Formula; Space group; Method; Result; lab value
alpha-Ti2O3; -; revTPSS; "isotropic shear modulus 88.0 GPa; isotropic Young's modulus 233 GPa; isotropic Poisson's ratio 0.327; elastic constant C11 342 GPa; elastic constant C12 168 GPa; elastic constant C13 173 GPa"; shear modulus 94.5 GPa, Poisson's ratio 0.303 (α-Al2O3 type, 300 K, Hill average of single-crystal constants, ultrasonic pulse)
Ni3Sn4 intermetallic; C2/m, #12; r2SCAN; "isotropic shear modulus 55.4 GPa; isotropic Young's modulus 143 GPa; isotropic Poisson's ratio 0.289; elastic constant C11 201 GPa; elastic constant C12 71.4 GPa; elastic constant C13 70.7 GPa"; shear modulus 45 GPa, Young's modulus 133.3 GPa (293 K, static compression test), Poisson's ratio 0.33 (298 K)
L12 ZrRh3; Pm-3m; HSE06+D3; "isotropic shear modulus 153 GPa; isotropic Young's modulus 385 GPa; isotropic Poisson's ratio 0.259; elastic constant C11 416 GPa; elastic constant C12 192 GPa; elastic constant C13 192 GPa"; -
gamma-TiAl; -; LAK; "isotropic shear modulus 81.8 GPa; isotropic Young's modulus 199 GPa; isotropic Poisson's ratio 0.216; elastic constant C11 235 GPa; elastic constant C12 40.2 GPa; elastic constant C13 75.9 GPa"; "TiAl (L1_0, P4/mmm): Young's modulus 173 GPa (298 K); TiAl (γ, P4/mmm): shear modulus 70.1 GPa, Poisson's ratio 0.238"
rhombohedral B4C; R-3m; LDA; "isotropic shear modulus 178 GPa; isotropic Young's modulus 428 GPa; isotropic Poisson's ratio 0.206; elastic constant C11 522 GPa; elastic constant C12 132 GPa; elastic constant C13 83.3 GPa"; shear modulus 188 GPa (ceramic, hot pressed), Young's modulus 445 GPa, Poisson's ratio 0.1723 (polycrystal, from ultrasonic wave speeds)
LiCrGe2O6; P2_1/c, #14; revPBE+D3; "isotropic shear modulus 57.5 GPa; isotropic Young's modulus 146 GPa; isotropic Poisson's ratio 0.269; elastic constant C11 192 GPa; elastic constant C12 80.6 GPa; elastic constant C13 68.8 GPa"; -
monoclinic Cu2GeS3; Cc; vdW-DF3-opt2; "isotropic shear modulus 32.8 GPa; isotropic Young's modulus 86.2 GPa; isotropic Poisson's ratio 0.314; elastic constant C11 134 GPa; elastic constant C12 54.2 GPa; elastic constant C13 46.6 GPa"; -
Zr2InC MAX phase; P6_3/mmc, #194; PBE+D3; "isotropic shear modulus 89.6 GPa; isotropic Young's modulus 218 GPa; isotropic Poisson's ratio 0.217; elastic constant C11 264 GPa; elastic constant C12 66.5 GPa; elastic constant C13 64.8 GPa"; -
rocksalt KCl; Fm-3m, #225; revTPSS; "isotropic shear modulus 9.12 GPa; isotropic Young's modulus 22.9 GPa; isotropic Poisson's ratio 0.259; elastic constant C11 36.1 GPa; elastic constant C12 5.7 GPa; elastic constant C13 5.7 GPa"; shear modulus 10 GPa (cubic, polycrystal, 293 K), Young's modulus 25 GPa (cubic, polycrystal, 293 K), Poisson's ratio 0.278 (rock salt, 295 K, Hill average from single-crystal elastic constants, ultrasonic pulse), C11 40.7 GPa (cubic, 298 K), C12 6.6 GPa (300 K)
monoclinic ZrO2; P21/c; optB86b-vdW; "isotropic shear modulus 89.0 GPa; isotropic Young's modulus 226 GPa; isotropic Poisson's ratio 0.269; elastic constant C11 288 GPa; elastic constant C12 161 GPa; elastic constant C13 72.0 GPa"; shear modulus 97 GPa (baddeleyite), Young's modulus 240 GPa (monoclinic, ceramic), Poisson's ratio 0.3 (monoclinic, ceramic)
goslarite (ZnSO4·7H2O); -; MS2; "isotropic shear modulus 11.2 GPa; isotropic Young's modulus 29.4 GPa; isotropic Poisson's ratio 0.319; elastic constant C11 39.0 GPa; elastic constant C12 21.1 GPa; elastic constant C13 22.3 GPa"; -
ErPdBi; F-43m; r2SCAN+D3; "isotropic shear modulus 45.0 GPa; isotropic Young's modulus 117 GPa; isotropic Poisson's ratio 0.295; elastic constant C11 150 GPa; elastic constant C12 67.0 GPa; elastic constant C13 67.0 GPa"; Young's modulus 110 GPa (half-Heusler, polycrystal, PEM)
MgCu2-type ZrFe2; -; PBE+D3; "isotropic shear modulus 74.0 GPa; isotropic Young's modulus 193 GPa; isotropic Poisson's ratio 0.307; elastic constant C11 243 GPa; elastic constant C12 129 GPa; elastic constant C13 129 GPa"; shear modulus 75.6 GPa (longitudinal and transverse sound velocities), Young's modulus 186 GPa (polycrystal, sound velocities), Poisson's ratio 0.26 (polycrystal, derived from the sound-velocity E and G of Okada et al.)
chalcopyrite AgGaS2; I-42d, #122; AM05; "isotropic shear modulus 23.2 GPa; isotropic Young's modulus 62.5 GPa; isotropic Poisson's ratio 0.348; elastic constant C11 90.7 GPa; elastic constant C12 60.0 GPa; elastic constant C13 58.3 GPa"; shear modulus 19 GPa, Young's modulus 52 GPa, Poisson's ratio 0.37, C11 87.9 GPa (tetragonal, single crystal, 298 K), C12 58.4 GPa (chalcopyrite, Brillouin scattering), C13 59.6 GPa (average of published measurements)
gahnite (ZnAl2O4); -; MS2; "isotropic shear modulus 107 GPa; isotropic Young's modulus 276 GPa; isotropic Poisson's ratio 0.284; elastic constant C11 305 GPa; elastic constant C12 168 GPa; elastic constant C13 168 GPa"; shear modulus 95.1 GPa (gahnite, Voigt-Reuss-Hill average, Brillouin scattering), Young's modulus 242 GPa (spinel, ceramic, fully dense), C11 295 GPa (spinel, single crystal, 298 K, Brillouin scattering), C12 163 GPa (spinel, single crystal, 298 K, Brillouin scattering)
KAl3(SO4)2(OH)6; R-3m, #166; HSEsol; "isotropic shear modulus 53.3 GPa; isotropic Young's modulus 126 GPa; isotropic Poisson's ratio 0.177; elastic constant C11 195 GPa; elastic constant C12 48.9 GPa; elastic constant C13 24.9 GPa"; -
AlB2-type ScB2; P6/mmm; AM05; "isotropic shear modulus 206 GPa; isotropic Young's modulus 461 GPa; isotropic Poisson's ratio 0.118; elastic constant C11 519 GPa; elastic constant C12 50.3 GPa; elastic constant C13 74.1 GPa"; Young's modulus 480 GPa (experiment quoted from Levchenko et al.)
rocksalt RbCl; Fm-3m, #225; BLYP; "isotropic shear modulus 7.36 GPa; isotropic Young's modulus 18.5 GPa; isotropic Poisson's ratio 0.257; elastic constant C11 27.8 GPa; elastic constant C12 5.2 GPa; elastic constant C13 5.2 GPa"; shear modulus 7.63 GPa (rock salt, 295 K, Hill average from single-crystal stiffnesses, ultrasonic pulse), Young's modulus 19.73 GPa (NaCl structure, polycrystal, 298 K, Voigt-Reuss-Hill average of single-crystal constants, from single-crystal elastic constants), Poisson's ratio 0.29 (cubic, 293 K, polycrystal average from single-crystal data), C11 36.4 GPa (rocksalt), C12 6.45 GPa (300 K)
Bi12SiO20; I23, #197; r2SCAN+D3; "isotropic shear modulus 35.1 GPa; isotropic Young's modulus 90.0 GPa; isotropic Poisson's ratio 0.280; elastic constant C11 139 GPa; elastic constant C12 32.6 GPa; elastic constant C13 32.6 GPa"; shear modulus 33 GPa, Young's modulus 84 GPa, Poisson's ratio 0.28, C11 128 GPa (cubic, single crystal), C12 29.7 GPa (cubic, single crystal, 298 K)
hcp Y; P6_3/mmc, #194; PBE+D3; "isotropic shear modulus 27.1 GPa; isotropic Young's modulus 67.0 GPa; isotropic Poisson's ratio 0.236; elastic constant C11 77.6 GPa; elastic constant C12 24.4 GPa; elastic constant C13 22.8 GPa"; shear modulus 25.5 GPa (α), Young's modulus 63.6 GPa (hcp), Poisson's ratio 0.265 (hcp), C11 77.9 GPa (hexagonal, single crystal, 298 K, adiabatic), C12 28.5 GPa (hexagonal, single crystal, 298 K, adiabatic), C13 20 GPa (α, single crystal)
niobium selenide NbSe3; P2_1/m, #11; BEEF-vdW; "isotropic shear modulus 16.0 GPa; isotropic Young's modulus 39.2 GPa; isotropic Poisson's ratio 0.227; elastic constant C11 20.3 GPa; elastic constant C12 6.6 GPa; elastic constant C13 11.9 GPa"; Young's modulus 250 GPa (298 K, along chain axis, vibrating reed)
AlB2-type TiB2; P6/mmm, #191; revPBE+D3; "isotropic shear modulus 289 GPa; isotropic Young's modulus 642 GPa; isotropic Poisson's ratio 0.111; elastic constant C11 710 GPa; elastic constant C12 65.3 GPa; elastic constant C13 114 GPa"; shear modulus 249 GPa (ceramic), Young's modulus 560 GPa (298 K), Poisson's ratio 0.11 (ceramic, hot pressed), C11 671 GPa (hexagonal), C12 56.5 GPa (single crystal, 300 K, rectangular parallelepiped resonance), C13 98.4 GPa (single crystal, 300 K, rectangular parallelepiped resonance)
PdCrO2 delafossite; -; PBE+U; "isotropic shear modulus 66.5 GPa; isotropic Young's modulus 176 GPa; isotropic Poisson's ratio 0.325; elastic constant C11 228 GPa; elastic constant C12 93.7 GPa; elastic constant C13 121 GPa"; -
Ca4LaO(BO3)3; Cm, #8; vdW-DF-cx; "isotropic shear modulus 38.5 GPa; isotropic Young's modulus 102 GPa; isotropic Poisson's ratio 0.328; elastic constant C11 152 GPa; elastic constant C12 65.9 GPa; elastic constant C13 83.0 GPa"; -
hcp Tm; -; revTPSS; "isotropic shear modulus 33.3 GPa; isotropic Young's modulus 81.1 GPa; isotropic Poisson's ratio 0.219; elastic constant C11 93.3 GPa; elastic constant C12 28.0 GPa; elastic constant C13 23.1 GPa"; shear modulus 30.5 GPa (hcp, 300 K), Young's modulus 74 GPa (hcp, 300 K), Poisson's ratio 0.213 (polycrystal, 295 K), C11 92.5 GPa (ultrasonic velocities at room temperature), C12 33.5 GPa (ultrasonic velocities at room temperature)
europium oxide EuO; Fm-3m, #225; r2SCAN; "isotropic shear modulus 65.5 GPa; isotropic Poisson's ratio 0.246; elastic constant C11 219 GPa; elastic constant C12 51.2 GPa; elastic constant C13 51.2 GPa; elastic constant C33 219 GPa"; C11 192 GPa (78 K), C12 42.5 GPa (single crystal, 78 K, ultrasonic velocities)
calcium iridium oxide CaIrO3; Cmcm, #63; r2SCAN+D3; "isotropic shear modulus 84.6 GPa; isotropic Young's modulus 220 GPa; isotropic Poisson's ratio 0.301; elastic constant C11 425 GPa; elastic constant C12 106 GPa; elastic constant C13 81.2 GPa"; -
NaCl-type LiI; -; r2SCAN+rVV10; "isotropic shear modulus 15.3 GPa; isotropic Young's modulus 37.4 GPa; isotropic Poisson's ratio 0.226; elastic constant C11 40.9 GPa; elastic constant C12 13.6 GPa; elastic constant C13 13.6 GPa"; shear modulus 10.89 GPa (rock salt, single crystal, 295 K, Hill average of single-crystal constants, ultrasonic pulse), Young's modulus 27.45 GPa (NaCl structure, polycrystal, 298 K, Voigt-Reuss-Hill average of single-crystal constants, from single-crystal elastic constants), Poisson's ratio 0.262 (NaCl structure, polycrystal, 298 K, Voigt-Reuss-Hill average of single-crystal constants, from single-crystal elastic constants), C11 28.5 GPa (single crystal, 298 K), C12 14 GPa (rock salt, single crystal)
cubic EuTiO3; -; AM05; "isotropic shear modulus 106 GPa; isotropic Young's modulus 268 GPa; isotropic Poisson's ratio 0.265; elastic constant C11 358 GPa; elastic constant C12 106 GPa; elastic constant C13 106 GPa"; Young's modulus 280 GPa (from the resonant ultrasound elastic moduli of Li et al.), C11 307.2 GPa (cubic perovskite, single crystal, 288 K, resonant ultrasound spectroscopy), C12 107.1 GPa (at 288 K, by resonant ultrasound spectroscopy, on a single crystal)
NaCl-type SnTe; -; PBE; "isotropic shear modulus 28.0 GPa; isotropic Young's modulus 68.2 GPa; isotropic Poisson's ratio 0.220; elastic constant C11 115 GPa; elastic constant C12 3.2 GPa; elastic constant C13 3.2 GPa"; shear modulus 20.8 GPa (isotropic average of measured elastic constants), Young's modulus 51.2 GPa (ultrasonic pulse echo), Poisson's ratio 0.267 (isotropic average of measured elastic constants), C11 109.3 GPa (298 K), C12 7.5 GPa (298 K)
CoSb3; Im-3; LDA; "isotropic shear modulus 66.5 GPa; isotropic Young's modulus 164 GPa; isotropic Poisson's ratio 0.234; elastic constant C11 217 GPa; elastic constant C12 46.0 GPa; elastic constant C13 46.0 GPa"; shear modulus 60 GPa (skutterudite, 298 K, 99% dense), Young's modulus 136 GPa (skutterudite, 298 K, 99% dense), Poisson's ratio 0.2 (skutterudite, 298 K, 99% dense)
1T-VSe2; -; LDA; "isotropic shear modulus 36.4 GPa; isotropic Young's modulus 88.9 GPa; isotropic Poisson's ratio 0.221; elastic constant C11 174 GPa; elastic constant C12 37.3 GPa; elastic constant C13 27.5 GPa"; -